Computed values

1. wurtzite zinc(II) oxide [P6_3mc, hexagonal], O-site F (F_{O}), sublattice concentration 1/18: DFT (PBE) lattice constant a 3.296 Å, lattice constant c 5.334 Å, mean distance from the doped site to its 4 nearest neighbours 2.214 Å, change in volume per atom 1.778 %
2. cubic MgO4Zn3 [Pm-3m, cubic]: DFT (PBE) density 5.866 g/cm³, mean distance to the nearest neighbour 2.159 Å, lattice constant a 4.318 Å, mean distance from Zn to its 6 nearest neighbours 2.159 Å, mean distance from Mg to its 6 nearest neighbours 2.159 Å
3. Pb8SeS3Te4 [R-3m]: DFT (PBEsol) volume 30 Å³/atom
4. rhombohedral CdS4TeZn4 [R3m, rhombohedral]: MACE-MPA-0 (machine-learned potential) bulk modulus 54 GPa
5. TiCo5 [R32]: PET-OMat-S (machine-learned potential) shear modulus (Hill average) 71.03 GPa, Young's modulus (Hill average) 187.1 GPa, highest zone-centre vibration of the computed cell 270.7 cm⁻¹, energy of mixing from Ti and Co in the P63/mmc structure -111.1 meV/atom, Poisson's ratio (Hill average) 0.317, longitudinal speed of sound in a polycrystal 5.648 km/s
6. Zr4S4Te3Se, sheet: DFT (PBE) mean distance to the nearest neighbour 2.660 Å, height between the outermost atoms 3.262 Å, lattice constant a 7.592 Å, mean distance from Se to its 3 nearest neighbours 2.706 Å, mean distance from Te to its 3 nearest neighbours 2.933 Å
7. triclinic GaInSe2 [P1, triclinic]: PBE+D3(BJ) (remark: doubtful: the cell and its end members may not have kept one structure) energy of mixing from InSe and GaSe in the C2/m structure 6.601 meV/atom
8. rhombohedral NiSb2Sn [R3m, rhombohedral], (11-20) facet, 8.3 Å thick: r2SCAN meta-GGA work function 4.5 eV
9. tetragonal LaNbO8Si2 [I-4m2, tetragonal], (100) facet, 3.4 Å thick: DFT (PBEsol) electron affinity 5.4 eV
10. Sn2SeS3 [P-3m1], sheet, 3 layers: MACE-MPA-0+D3(BJ) (machine-learned potential) cleavage energy 0.4 J/m2
11. rutile-type iridium dioxide, O-site Cl (Cl_{O}), sublattice concentration 1/16: DFT (PBEsol) density of states within about 0.4 eV of the Fermi level 0.479 states/eV per atom
12. ZrNb3B8 [P6/mmm]: r2SCAN meta-GGA formation energy -0.8 eV/atom
13. wurtzite cadmium(II) oxide: CHGNet 0.3.0 (machine-learned potential) volume 17 Å³/atom; vs expt.: CdO (Fm-3m): volume 12.95 Å³/atom (diffraction)
14. Li2TaNbO6 [Amm2]: DFT (PBEsol) hole mass (harmonic mean over directions) 3.106 m_e
15. monoclinic SSeSn [P2_1/m, monoclinic], 2D form, 2 layers thick: PBE+D3(BJ) cleavage energy 0.3 J/m2
16. monoclinic CoNiO4 [P2/m, monoclinic], 2D form, 3 layers thick: PBE+D3(BJ) cleavage energy 0.4 J/m2
17. rhombohedral Al4Co [R-3m, rhombohedral], (10-11) facet, 7.3 Å thick: DFT (PBE) surface energy 1.1 J/m2
18. L10 NiFe [P4/mmm], (101) surface, 8.2 Å film: revPBE density of states within about 0.2 eV of the Fermi level 0.887 states/eV per atom, spin polarisation near the Fermi level -63.71 %, largest spin moment on one atom 2.846 μB
19. trigonal Ag3In [P-3m1, trigonal], neutral missing In atom (v_{In}), 36-atom host supercell: r2SCAN meta-GGA mean outward shift of the defect site's first shell of neighbours -0.057 Å, largest shift of a host atom 0.101 Å
20. H4MgMnO4, 2D form: HSE06 hybrid DFT (remark: not the ground state) theoretical band gap 1.9 eV
21. chalcopyrite zinc germanium arsenide: SCAN theoretical band gap 0.4 eV; vs expt.: band gap 1.15 eV (chalcopyrite, at Γ)
22. ferroelectric LN, (11-20) facet, 10.1 Å thick: DFT (PBEsol) (remark: doubtful: it includes the strain energy of another functional's geometry) surface energy 1.2 J/m2
23. NbMnC [Pnc2]: DFT (PBEsol) lattice constant a 5.100 Å, lattice constant b 4.613 Å, lattice constant c 5.921 Å
24. antiperovskite Sr3PbO [Pm-3m]: DFT (PBE) (remark: doubtful) shear modulus (Hill average) 32.98 GPa, Young's modulus (Hill average) 78.20 GPa, elastic constant C11 78.09 GPa, elastic constant C12 23.15 GPa, elastic constant C44 37.26 GPa, Poisson's ratio (Hill average) 0.186
25. Hf4ZrTi2IrSi8 [Pm]: PET-OMat-S (machine-learned potential) transverse speed of sound in a polycrystal 2.995 km/s, elastic Debye temperature 392.5 K
26. BiSSb3Se2Te3, 2D form: PW91 (remark: doubtful: it includes the strain energy of another functional's geometry) energy of mixing from BiSb3Se2Te4 and BiSb3Se2S4 as such sheets 8.464 meV/atom
27. HfSnO4 [I41md], (110) surface, 7.2 Å film: r2SCAN meta-GGA electron affinity 5.1 eV
28. trigonal LaO6Y3 [P3m1, trigonal], Y-site Ca (Ca_{Y}) (site 1 of 3), sublattice concentration 1/12: DFT (PBE) net spin moment of the cell 0.950 μB, largest spin moment on one atom 0.173 μB
29. trigonal AlGaInP3 [P3m1, trigonal], (11-20) facet, 4.0 Å thick: DFT (PBEsol) electron affinity 3.8 eV
30. rhombohedral Y2O3 (yttria) [R-3c, rhombohedral], neutral interstitial H atom (H_{i}), 30-atom host supercell: r2SCAN+D3(BJ) net spin moment of the cell 1 μB, largest spin moment on one atom 0.409 μB
31. TiAl2, (001) film, about 12 Å thick: DFT-LDA work function 4.5 eV
32. Ti3CoPd2Ge3 [Amm2]: revTPSS (remark: doubtful: it includes the strain energy of another functional's geometry) energy of mixing from TiPdGe and TiCoGe in the P31m structure 12.06 meV/atom